Computed values

[PBEsol] Ta5TiNb2 (space group Imm2, orthorhombic): V/N = 17.5 Å^3/atom
[HSE06] Ag4Au3 (space group I4/mmm, tetragonal): V/N = 17.8 Å^3/atom
[HSE06] TiNi4Zn2Ge (space group P4/mmm): V/N = 12.2 Å^3/atom
[PET-OMat-S (machine-learned potential)] Zr2MoGe2Si4 (space group C2), at 6 GPa: V/N = 15.5 Å^3/atom
[r²SCAN] Hg3Cd2S2Se3 (space group Cm, monoclinic), ε_biax = -1.2% in the (100) plane: V/N = 27.6 Å^3/atom
[HSE06] MgTiAu4 (space group Cmmm): V/N = 17.0 Å^3/atom
[MACE-MPA-0 (machine-learned potential)] Cd2Pb3S5 (space group I4/mmm, tetragonal): V/N = 24.9 Å^3/atom
[MACE-MPA-0 (machine-learned potential)] Rh3Pt2Co2 (space group R3m, rhombohedral): V/N = 14.0 Å^3/atom
[PBEsol] Al5Mn6Ge (space group Cmmm, orthorhombic): V/N = 12.3 Å^3/atom
[HSE06] gamma-brass In4Cu9, under an applied pressure of 10 GPa: V/N = 13.8 Å^3/atom
[r²SCAN] InGa3As2Bi2 (space group Pmm2, orthorhombic): V/N = 28.6 Å^3/atom
[BEEF-vdW] PbSi6CGe6 (space group Cm, monoclinic), ε_biax = +0.5% in the (001) plane: V/N = 21.3 Å^3/atom
[r²SCAN] InAg (space group Pm-3m, cubic): V/N = 20.7 Å^3/atom
[optB88-vdW] Cu2Ta (space group I4/mmm, tetragonal): V/N = 14.1 Å^3/atom
[HSE06] Al2Lu (space group P6/mmm, hexagonal): V/N = 19.8 Å^3/atom
[PBEsol+D3(BJ)] C6H12N2Te4 (space group P-1): V/N = 12.3 Å^3/atom
[r2SCAN+D3(BJ)] PtSnTiS6 (space group R3, rhombohedral), ε_biax = -1% in the (0001) plane: V/N = 20.5 Å^3/atom
[PET-OMat-S (machine-learned potential)] SnPb3Se2Te2 (space group P4/mmm, tetragonal), uniaxially strained by +0.75% along [110]: V/N = 32.4 Å^3/atom
[SOGGA] LaAl5Sr4 (space group P4/mmm, tetragonal): V/N = 28.5 Å^3/atom
[MACE-MPA-0 (machine-learned potential)] InPt2U (space group Fm-3m, cubic) (remark: not the ground state): V/N = 20.1 Å^3/atom
[WC] La2STeH2 (space group P-3m1, trigonal): V/N = 19.8 Å^3/atom
[r²SCAN] NpSi3 (space group P4/mmm, tetragonal), ε_biax = +1.6% in the (001) plane: V/N = 16.8 Å^3/atom
[r²SCAN] Pb2Cd6S7Se (space group P3m1): V/N = 28.1 Å^3/atom
[r²SCAN] MgAg2MoSe4 (space group I-4) (remark: not the ground state): V/N = 26.3 Å^3/atom
[PBEsol] Ti3ZrC2Se2 (space group P3m1, trigonal): V/N = 13.8 Å^3/atom
[rVV10] Ta4Se3S5 (space group R3m, rhombohedral): V/N = 21.5 Å^3/atom
[PBEsol] Cu2ZnSnS4 (space group Ama2), +0.8% uniaxial strain along [100]: V/N = 19.6 Å^3/atom [measured: unstrained Cu2ZnSnS4 (I-4): volume 20.02 Å³/atom (293 K, diffraction)]
[PBEsol] GeMg3O4 (space group R-3m, rhombohedral): V/N = 10.3 Å^3/atom
[r2SCAN+D3(BJ)] ZrW3S6Te2 (space group Imm2, orthorhombic), uniaxially strained by +2% along [001]: V/N = 21.2 Å^3/atom
[MACE-MPA-0 (machine-learned potential)] Pd9Ni2S (space group P4/mmm): V/N = 14.6 Å^3/atom
[SevenNet-l3i5 (machine-learned potential)] In3Cu2Y3 (space group P-62m, hexagonal): V/N = 23.0 Å^3/atom
[AM05] BiLaKCsSe4 (space group P2/m, monoclinic): V/N = 33.4 Å^3/atom